DFT results

| compound | space group | method | calculated Eg^dir [eV] | calculated band gap in the presence of spin-orbit coupling [eV] | observed |
|---|---|---|---|---|---|
| SrSiN2 | Pna21 | HSE06 | 4.33 | 4.32 | SrSiN2 (P21/c): band gap 4.2 eV (powder, diffuse reflectance) |
| CuInS2 | Pnma | HSE06 | 1.29 | 1.28 | CuInS2 (chalcopyrite): band gap 1.5 eV (direct, rounded value); CuInS2 (chalcopyrite, I-42d): band gap 1.5 eV (298 K) |